Simulation summary

GeGa2S4 (I-4m2) | PET-OMat-S (machine-learned potential) (remark: without LO-TO splitting) | highest phonon wavenumber at q = 0 (without LO–TO splitting): 346 cm⁻¹
Cd3ZnSe4 (Pm), at 8 GPa | r2SCAN meta-GGA (remark: without LO-TO splitting) | highest phonon wavenumber at q = 0 (without LO–TO splitting): 255 cm⁻¹
InGa2P2Bi (#156) | PET-OMAD-S (machine-learned potential) (remark: without LO-TO splitting) | highest phonon wavenumber at q = 0 (without LO–TO splitting): 344 cm⁻¹
KO3Cl phase II (R3m), on the lattice of KO3Br | DFT (PBEsol) (remark: without LO-TO splitting) | highest phonon wavenumber at q = 0 (without LO–TO splitting): 896 cm⁻¹ [lab value: unstrained KO3Cl (P21/m): highest zone-centre phonon 982 cm⁻¹ (Raman)]
MoSeTe, sheet, +1.5% uniaxial strain in its plane, at right angles to a shortest lattice vector, other dimensions held | Stillinger-Weber (force field) (remark: without LO-TO splitting) | highest phonon wavenumber at q = 0 (without LO–TO splitting): 379 cm⁻¹
CdI2-type platinum(IV) selenide, under biaxial strain of -2% in the (0001) plane | PBE+D3(BJ) (remark: without LO-TO splitting) | highest phonon wavenumber at q = 0 (without LO–TO splitting): 220 cm⁻¹
Li3Sb (trilithium antimonide) (#225), under biaxial strain of -2.4% in the (111) plane | DFT (PBE) (remark: without LO-TO splitting) | highest phonon wavenumber at q = 0 (without LO–TO splitting): 363 cm⁻¹
cubic titanium(IV) carbide | DFT (PBEsol) (remark: without LO-TO splitting) | highest phonon wavenumber at q = 0 (without LO–TO splitting): 541 cm⁻¹
BaHfGe (#129) | MACE-MPA-0 (machine-learned potential) (remark: without LO-TO splitting) | highest phonon wavenumber at q = 0 (without LO–TO splitting): 137 cm⁻¹
zinc-blende SiGe (#216), uniaxially strained by +1% along [111] | PET-OMAD-S (machine-learned potential) (remark: without LO-TO splitting) | highest phonon wavenumber at q = 0 (without LO–TO splitting): 401 cm⁻¹ [lab value: Si0.5Ge0.5 (diamond-type random alloy, Fd-3m): highest zone-centre phonon 490 cm⁻¹ (film, 300 K, Raman scattering)]
TiWGe2Si2 (#38) | PET-OMat-S (machine-learned potential) (remark: without LO-TO splitting) | highest phonon wavenumber at q = 0 (without LO–TO splitting): 312 cm⁻¹
rock-salt LiCl (Fm-3m), +1% biaxial strain in the (110) plane | DFT-LDA (remark: without LO-TO splitting) | highest phonon wavenumber at q = 0 (without LO–TO splitting): 226 cm⁻¹ [lab value: LiCl (Fm-3m): highest zone-centre phonon 201 cm⁻¹ (film, far-infrared transmission)]
CdI2-type titanium(IV) telluride | r2SCAN+D3(BJ) (remark: without LO-TO splitting) | highest phonon wavenumber at q = 0 (without LO–TO splitting): 275 cm⁻¹
CuCo7 (P4/mmm) | PET-OMat-S (machine-learned potential) (remark: without LO-TO splitting) | highest phonon wavenumber at q = 0 (without LO–TO splitting): 257 cm⁻¹
smithsonite (zinc(II) carbonate) (#167) | MACE-MPA-0 (machine-learned potential) (remark: without LO-TO splitting) | highest phonon wavenumber at q = 0 (without LO–TO splitting): 1362 cm⁻¹ [lab value: highest zone-centre phonon 1408 cm⁻¹ (powder, Raman)]
β-quartz silicon(IV) oxide, under uniaxial strain of +1% in the [0001] direction, other dimensions fixed | Vashishta (force field) (remark: without LO-TO splitting) | highest phonon wavenumber at q = 0 (without LO–TO splitting): 579 cm⁻¹ [lab value: unstrained SiO2 (P42/mnm): highest zone-centre phonon 966.2 cm⁻¹ (Raman)]